First-principles data

* Hf3Sb (P6_3/mmc), (0001) face, t_film = 10.3 Å: DFT-PBEsol (remark: doubtful: it includes the strain energy of another functional's geometry) E_surf 1.31 J m-2
* BiSbSe3 (Pnma), (100) surface, 5.8 Å film: DFT-r2SCAN CBM depth below vacuum 4.43 eV
* TiSiC2 (P6_3mc), (10-10) face, t_film = 13.8 Å: DFT-PBE valence band maximum below the vacuum level 3.31 eV
* Tl2SeS (Ima2): DFT-PBEsol highest Γ-point phonon frequency of the simulation cell 266.7 cm-1, TlSe–TlS mixing energy (I4/mcm endmembers as reference) 4.075 meV/atom
* Zr2Ir (I4/mcm): DFT-r2SCAN density of electronic states g(E) within roughly 0.2 eV on either side of the Fermi level 1.080 states/eV per atom
* Si3GeSn2 (Imm2): DFT-PBEsol formation energy 0.12 eV atom⁻¹
* CrB-type NbB (Cmcm), (001) surface, 4.7 Å film: vdW-DF-C09 work function Φ 3.63 eV [experiment: NbB (Cmcm): work function = 3.61 eV (298 K)]
* Hf2Au (I4/mmm): DFT-PBEsol formation energy -0.46 eV atom⁻¹
* NbWCN (P3m1), Ti substituting for Nb (site 3 of 3), 16.7% Ti doping: DFT-PBE density of electronic states g(E) within roughly 0.4 eV on either side of the Fermi level 0.424 states/eV per atom, degree of spin polarisation around E_F 4.27 %, total magnetization of the cell 0.601 Bohr magnetons, highest spin magnetic moment among all atomic sites 0.366 Bohr magnetons
* Ti2ZrS3Se3 (P3m1): DFT (LDA) density of electronic states g(E) within roughly 0.4 eV on either side of the Fermi level 0.286 states/eV per atom
* rock-salt MgSe (Fm-3m), neutral Se vacancy, 54-atom cell, Se-rich: DFT-PBE formation energy 3.83 eV
* RuNiAl2 (P4/mmm): SevenNet-0 (machine-learned potential) lowest q = 0 optical phonon frequency ν_opt (minus sign if imaginary) 117.1 cm-1
* InGaAl2Se6 (R3): SCAN (remark: doubtful: it includes the strain energy of another functional's geometry) formation energy -0.68 eV atom⁻¹
* NbWSe2Te2 (P3m1), Cl substituting for Se (next to 3 Nb), 1-in-8 replacement: rev-vdW-DF2 density of electronic states g(E) within roughly 0.4 eV on either side of the Fermi level 0.345 states/eV per atom
* ordered Cd0.75Zn0.25S (P3m1), Sb substituting for Zn, ε_biaxial = -2.4%, strain plane (0001) in the ordered-cell basis, doping level 1/4: DFT (LDA) substitutional energy 2.97 eV
* Mg2PBr (R3m), (11-20) surface, 4.2 Å film: PET-OMAD-S (machine-learned potential) E_surf 0.38 J m-2
* wurtzite AlN (P6_3mc): DFT (LDA) mean atomic volume 10.1 Å^3/atom [experiment: volume = 10.43 Å³/atom (diffraction)]
* wurtzite CdTe (P6_3mc), (10-10) face, t_film = 11.9 Å: DFT-PBEsol valence band maximum below the vacuum level 5.27 eV [experiment: CdTe (phase not stated): ionisation energy = 5.78 eV (photothreshold)]
* FeCo2Pt3 (P4/mmm), (1 1 0) face, t_film = 5.6 Å: DFT-PBEsol work function Φ 5.19 eV
* Sn2STe (Cm), (010) surface, 8.5 Å film: PET-OMat-S (machine-learned potential) E_surf 0.14 J m-2
* PdSeS (Pca2_1), neutral interstitial O atom, 24-atom simulation cell: rev-vdW-DF2 largest displacement magnitude among host-lattice atoms 0.456 angstrom
* HfTiS2Se2 (Pm), Bi substituting for Se (next to 1 Hf and 2 Ti), 1-in-8 replacement: PBE+D3(BJ) substitutional energy 2.08 eV
* ordered Sc0.5Al0.5N (Cm): DFT-r2SCAN length of lattice vector a 10.04 angstrom, cell parameter along the b axis 3.022 angstrom, cell parameter along the c axis 8.683 angstrom
* MgCuO2 (Amm2): PBE+D4 density of electronic states g(E) within roughly 0.4 eV on either side of the Fermi level 0.345 states/eV per atom
* orthorhombic SrSnO3 (Pnma), (1 0 0) face, t_film = 8.7 Å: DFT-PBE E_surf 1.09 J m-2
* HfZrSiGeO8 (I-4m2): DFT-r2SCAN (remark: doubtful: it includes the strain energy of another functional's geometry) HfZrSi2O8–HfZrGe2O8 mixing energy (I-4m2 endmembers as reference) 7.721 meV/atom
* CdI2-type FeI2, atomically thin sheet, 3L: rev-vdW-DF2 (remark: not the ground state) avg. NN distance r_NN 2.803 angstrom, out-of-plane distance between the outermost atoms 16.69 angstrom, average interlayer distance d 6.724 angstrom
* β-Sn (I4_1/amd), (1 0 0) face, t_film = 17.3 Å: PBE+SOC work function Φ 3.90 eV [experiment: work function = 4.4 eV ((100) face)]
* BVS4 (I-4), (1 0 0) face, t_film = 10.1 Å: DFT-r2SCAN (remark: doubtful: the gap is so narrow that the bands may be crossed or inverted) computed min. direct gap 0.134 eV
* CoNi2 (P-3m1), (0001) surface, 6.0 Å film: DFT-PBEsol E_surf 2.19 J m-2
* NbWTe4 (P-6m2), neutral W-on-Te antisite (next to 3 Nb), 24-atom cell, from the pure elements: DFT (LDA) (remark: doubtful: it includes the strain energy of another functional's geometry) formation energy 3.88 eV
* Cu2ZnSnS4 (I-4): DFT-PBEsol length of lattice vector a 5.376 angstrom, cell parameter along the c axis 10.76 angstrom [experiment: a = 5.455, c = 10.85 Å]